First-principles data

At the optB88-vdW level, ordered Sn0.5Si0.5C (P-4m2) shows a calculated band gap of 1.22 eV. According to PET-MAD-S 1.6+D3(BJ) (machine-learned potential), BiSbTe3 (R3m) has a volume of 33.9 Å³ per atom. At the PBE level, LaYAl4 (F-43m) shows a density of states within about 0.4 eV of the Fermi level of 0.568 states/eV per atom. According to PBEsol, Na6Mn2C2AsPO14 (Pm) has a net moment of 0.38 μB per atom. In the lab, bulk CuAlSe2 (chalcopyrite, I-42d) shows a band gap of 2.67 eV (298 K). At the HSE03 level, chalcopyrite CuAlSe2 (110) (3.9 Å thick film) shows a calculated smallest direct gap of 3.255 eV. At the PBEsol level, B2 IrAl (remark: doubtful) shows a density of states within about 0.2 eV of the Fermi level of 0.233 states/eV per atom. At the PBE level, CoCuAs4 (110) (P-1) (5.8 Å thick film) shows a surface energy of 0.48 J/m². Experiment gives bulk YN (Fm-3m) a smallest direct gap of 1.45 eV (powder, optical absorption edge). According to HSE06@PBE, rocksalt YN (001) (Fm-3m) (17.2 Å thick film) has a calculated smallest direct gap of 1.316 eV. At the PBE+D3(BJ) level, 3C-SiC (110) (F-43m) (7.7 Å layer with hydrogen surface passivation) shows an electron affinity of 3.04 eV. At the PBEsol level, the (11-20) surface of MgSiN2 (P3m1) (7.7 Å film) shows an ionization potential of 4.80 eV. At the r²SCAN level, a 2D form of Ga6TeSe2S3 (remark: doubtful: the cell and its end members may not have kept one structure) shows an energy of mixing from Ga2SeS and Ga2TeS as such sheets of -3.489 meV/atom. At the PBE level, ordered Al0.5In0.5 (P4/mmm) shows a density of states within about 0.4 eV of the Fermi level of 0.437 states/eV per atom. According to SevenNet-0 (machine-learned potential), RuNbO4 (Cmmm) has a volume of 11.6 Å³ per atom. According to PET-OMat-S (machine-learned potential), a 2D form of ZrPtSe2Te2 (Pm) (layer count 1) (remark: doubtful: it includes the strain energy of another functional's geometry) has an energy of formation of -0.73 eV per atom. According to r2SCAN+D3(BJ), a sheet of Bi2Sb2SeTe5 (Pm) (2 layers) has a mean electron mass of 0.11 electron masses. Measurements on TaS2 (P-3m1) find a work function of 5.2 eV. According to PBE, a 2D form of 1T-TaS2 (P-3m1) (2 monolayers) has a work function of 5.11 eV. At the r²SCAN level, In substituting for Si in a sheet of GeCr2SiSe6 (1 in 4) shows a net spin moment of the cell of 23 μB and a largest spin moment on one atom of 2.959 μB. According to r²SCAN, GeSiO4 (I-4) has a lattice constant a of 4.968 Å, a lattice constant c of 7.455 Å, a density of 2.973 g/cm³, a mean distance to the nearest neighbour of 1.641 Å and a mean distance from O to its 2 nearest neighbours of 1.680 Å. At the r²SCAN level, ordered Sn0.375Si0.625 (R3) shows a density of states within about 0.4 eV of the Fermi level of 0.201 states/eV per atom. At the rev-vdW-DF2 level, a neutral selenium-on-antimony antisite (SeSb) in a sheet of GeBiSbSe4 (28-atom supercell, elemental reference states) shows a defect formation energy of 1.24 eV. At the LDA level, LaSi2 (Fddd) shows a density of states within about 0.4 eV of the Fermi level of 0.527 states/eV per atom. According to r²SCAN, Y2TaNbO8 (P1) (remark: doubtful: it includes the strain energy of another functional's geometry) has an energy of mixing from YNbO4 and YTaO4 in the P21 structure of 0.131 meV/atom. At the MS2 level, a sheet of Zr2PtSe2S4 shows a mean electron mass of 0.77 electron masses. According to HSEsol, ordered Cd0.25Zn0.75O (11-20) (P3m1) (6.6 Å thick film) has an electron affinity of 4.52 eV.